DFT results

When CoPdSbAs in Pmm2 (+1.2% biaxial strain in the (001) plane) is calculated with PET-OMAD-S (machine-learned potential), the volume per atom is 16.9 Å^3/atom. We ran PBE on Cl5CsSn2 in I4/mcm (biaxially strained by +1% in the (001) plane) and found that its volume per atom is 33.3 Å^3/atom. As measured, unstrained Cl5CsSn2 (I4/mcm) has a volume of 30.91 Å³/atom (diffraction). When F8FeMg3 in Cmmm is calculated with PBEsol, the volume per atom is 11.3 Å^3/atom. We ran PBE on RuCoPtNi in Pmmm and found that its volume per atom is 13.0 Å^3/atom. We ran SevenNet-0 (machine-learned potential) on Al2Ga2Pr in I4/mmm and found that its volume per atom is 20.3 Å^3/atom. When Na2OSe in P6_3mc is calculated with PBEsol, the volume per atom is 18.7 Å^3/atom. We ran LDA on 1T-TiSe2 in P-3m1 and found that its volume per atom is 20.1 Å^3/atom. When it is measured, the volume is 21.80 Å³/atom (diffraction). We ran PBE on LiInCl4 in R-3m (at 4 GPa) and found that its volume per atom is 21.2 Å^3/atom. When cubic strontium nickel molybdate (P = 4.5 GPa) is calculated with PBE, the volume per atom is 12.1 Å^3/atom. Experimentally, Sr2NiMoO6 (I4/m) at ambient pressure has a volume of 12.16 Å³/atom (diffraction). We ran PET-OMat-S (machine-learned potential) on ScHfCo4 in F-43m and found that its volume per atom is 13.4 Å^3/atom. We ran PBE on In2O3S3V2 in C2 (FM) and found that its volume per atom is 17.1 Å^3/atom. When C3MoSi2 in P3m1 (biaxially strained by +0.5% in the (0001) plane) is calculated with PBEsol, the volume per atom is 11.2 Å^3/atom. When rutile GeO2 in P42/mnm is calculated with PET-OMat-S+D3(BJ) (machine-learned potential), the volume per atom is 9.6 Å^3/atom. When it is measured, the volume is 9.23 Å³/atom (diffraction). We ran MACE-MPA-0 (machine-learned potential) on C2Ge2HfSi3 in P3m1 and found that its volume per atom is 15.1 Å^3/atom. When zinc aluminate spinel (biaxially strained by +1.2% in the (001) plane) is calculated with rigid-ion Morse (force field), the volume per atom is 9.4 Å^3/atom. Experimentally, unstrained ZnAl2O4 (Fd-3m) has a volume of 9.44 Å³/atom (diffraction). When LuYAl2O6 in Pmma (Pmma order with 33% unlike pairs) is calculated with SevenNet-l3i5 (machine-learned potential), the volume per atom is 10.3 Å^3/atom.